TaPt2S4Se2 (space group P-3m1, trigonal), P substitutional on Se (P_{Se}), 1/8 substitution by PBE+D3(BJ) → substitutional energy 0.5 eV
hafnium tantalum niobium carbide (HfTaNbC3) (space group P-3m1, trigonal), Ti substitutional on Hf (Ti_{Hf}), 1/6 substitution by WC (remark: doubtful: it includes the strain energy of another functional's geometry) → substitutional energy 0.3 eV
Sb2Se3 (space group Pnma, orthorhombic), freestanding sheet, 2 monolayers by PBE0@PBE → valence band maximum below the vacuum level 5.6 eV [experiment: Sb2Se3 (orthorhombic, Pbnm setting, Pnma): ionisation energy = 5.13 eV ((100) face, XPS valence band edge and secondary electron cut-off)]
AlBSb2 (space group P-4m2) by PBEsol → V/N 23 Å³ per atom
platinum bismuth antimonide (PtBiSb) (space group R3, rhombohedral), In substitutional on Bi (In_{Bi}) (site 1 of 2), 12.5% In-doped by r2SCAN → a 9.361 Å, unit-cell edge length c 11.51 Å, average bond length at the dopant site (4 nearest neighbors) 2.818 Å, lattice volume change on a per-atom basis -0.484 %
WMoS2Te2 (space group P-6m2, hexagonal), P substitutional on Te (P_{Te}), 1/8 substitution by rev-vdW-DF2 → a 3.288 Å, unit-cell edge length c 13.37 Å, average bond length at the dopant site (3 nearest neighbors) 2.440 Å, lattice volume change on a per-atom basis -2.292 %
NaCl-type CdS (001), slab thickness = 10.8 Å by PBE → calculated VBM–CBM gap 0.4 eV [experiment: bulk CdS (wurtzite, P63mc): band gap = 2.42 eV (at Γ)]
InAl5As6 (space group P1), neutral Li interstitial, 24-atom cell, from the pure elements by PET-OMat-S (machine-learned potential) → formation energy -0.1 eV
Al2PAs (11-20) (space group P3m1, trigonal), slab thickness = 7.9 Å by PBE → EA 3.8 eV
W4TeS3Se4 (space group Pm) by r2SCAN+rVV10 (remark: doubtful) → CBM effective mass 0.50 m_e
Mo3S4Te2 (space group Cm, monoclinic), freestanding sheet, 2 monolayers by MACE-MPA-0+D3(BJ) (machine-learned potential) → energy of cleavage 0.5 J m⁻²
M'-YTaO4, F substitutional on O (F_{O}) (4-fold site), 1/16 substitution by SevenNet-0 (machine-learned potential) → substitutional energy 1.1 eV
Sr2CaF6 (space group P-3m1), neutral Cu interstitial, 36-atom cell, from the pure elements by LDA → formation energy 5.0 eV
TiPBr (space group P3m1, trigonal), freestanding sheet, 1 ML by rVV10 (remark: doubtful) → EA 4.4 eV
Sn2GeSi (space group P3m1, trigonal), Ga substitutional on Si (Ga_{Si}) (next to 1 Ge and 3 Sn), 1/8 substitution by PET-MAD-S 1.6 (machine-learned potential) → substitutional energy -0.3 eV
Mg-Hg compound MgHg2 (space group I4/mmm, tetragonal), (100) slab, slab thickness = 7.8 Å by PBE → surface energy per unit area 0.4 J m⁻²
magnesium tin oxide (MgSn3O4) (space group Cm, monoclinic), freestanding sheet, 2 monolayers by PBE+D3(BJ) → energy of cleavage 0.9 J m⁻²
tantalum niobium carbide (Ta2NbC3) (space group Immm, orthorhombic), (001) slab, slab thickness = 9.4 Å by PBEsol → work function Φ 4.1 eV
magnesium zinc selenide (MgZnSe2) (space group R3m, rhombohedral), (11-20) slab, slab thickness = 4.1 Å by PBE → surface energy per unit area 0.3 J m⁻²
zinc tungsten oxide (ZnWO4) (space group P2/c, monoclinic), (001) slab, slab thickness = 12.3 Å by r2SCAN → EA 5.0 eV
Ga2Al3P2As3 (space group Imm2, orthorhombic) by PBEsol → calculated VBM–CBM gap 1.3 eV
Ti2Rh5Cu2Al5 (space group P4mm) by PBEsol → formation energy per atom -0.8 eV/atom
polar orthorhombic ZrO2 (010), slab thickness = 15.2 Å by PBEsol → average nearest-neighbor distance ⟨dNN⟩ 2.065 Å, vertical distance between the film's topmost and bottommost nuclei 14.34 Å, minimum atomic pair distance r_min 1.970 Å
Au-Cu compound AuCu2 (space group P-3m1, trigonal) by PBE+D3(BJ) (remark: doubtful: it includes the strain energy of another functional's geometry) → formation energy per atom 0.1 eV/atom
scandium aluminum nitride (Sc2AlN3) (space group Immm, orthorhombic), Sn substitutional on Sc (Sn_{Sc}), 1/10 substitution by PBE → substitutional energy 5.2 eV
Y3Sc2InN6 (space group Pmm2), neutral In-on-Y antisite (site 3 of 3), 24-atom cell, from the pure elements by PET-OMAD-S (machine-learned potential) → formation energy 4.0 eV
magnesium oxide (MgO), (110) slab, slab thickness = 11.9 Å by PBEsol → surface energy per unit area 2.4 J m⁻² [experiment: MgO (Fm-3m): mean surface energy = 1 J/m² (298 K, in vacuum or inert gas)]
Y2Sc3InN6 (space group Cm) by PBEsol → average distance between Y and its 6 nearest neighbours 2.347 Å
BiSbSTe2 (space group R3m, rhombohedral) by MACE-MPA-0+D3(BJ) (machine-learned potential) → V/N 30 Å³ per atom
CdBrI, freestanding sheet, biaxially strained in-plane by -0.8% by PBEsol (remark: doubtful) → EA 3.8 eV
ZrPtSiGe (space group Pmn2_1, orthorhombic) by PBE → V/N 17 Å³ per atom
CuAu-ordered Ga2SbAs (space group P-4m2) by PBE → energy relative to the composition-weighted average of GaAs and GaSb in their F-43m forms 30.56 meV/atom